compound  symmetry  system  method  V/N [Å3/atom]  experiment
orthorhombic Sc2HfTe4  Cmmm, No. 65  -  SevenNet-0 (machine-learned potential)  28  -
Ti2Te  P63/mmc  -  PBEsol  19  -
orthorhombic AlB2N3  Imm2, No. 44  -  optPBE-vdW  7  -
ZrSn2S4Se2  Cm  -0.75% biaxial strain in the (010) plane  HSE06+D3(BJ)  23  -
trigonal HfCrSi2C4  P3m1, No. 156  -  HISS  12  -
Ba4Li3AgSb4  Imm2  -  PET-OMat-S+D3(BJ) (machine-learned potential)  31  -
rhombohedral NiB4  R-3m, No. 166  -  HISS+SOC  7  -
tetragonal MgSc2Sn  P4/mmm, No. 123  -  LDA  21  -
orthorhombic sulfuryl dichloride  Fdd2, No. 43  at 2 GPa  PET-OMat-S+D3(BJ) (machine-learned potential)  19  -
ZnGa2STe2Se  P1  -  MS-B86bl  27  -
tetragonal LiCu2BiS4  I-42m, No. 121  -0.75% biaxial strain in the (001) plane  r²SCAN  21  -
cubic TaCo2Al  Fm-3m, No. 225  -0.75% biaxial strain in the (001) plane  EAM (force field)  14  -
tetragonal Bi3O4Br  P4/mmm, No. 123  -  LDA  17  Bi3O4Br (Pnna): volume 19.23 Å³/atom (diffraction)
AgZn2GaO4  I-42m  -  PBEsol  13  -
rhombohedral Fr4ZnP2  R-3m, No. 166  -  r²SCAN  45  -
orthorhombic ordered GaP0.75Sb0.25  Amm2, No. 38  -  GFN1-xTB (tight binding)  24  -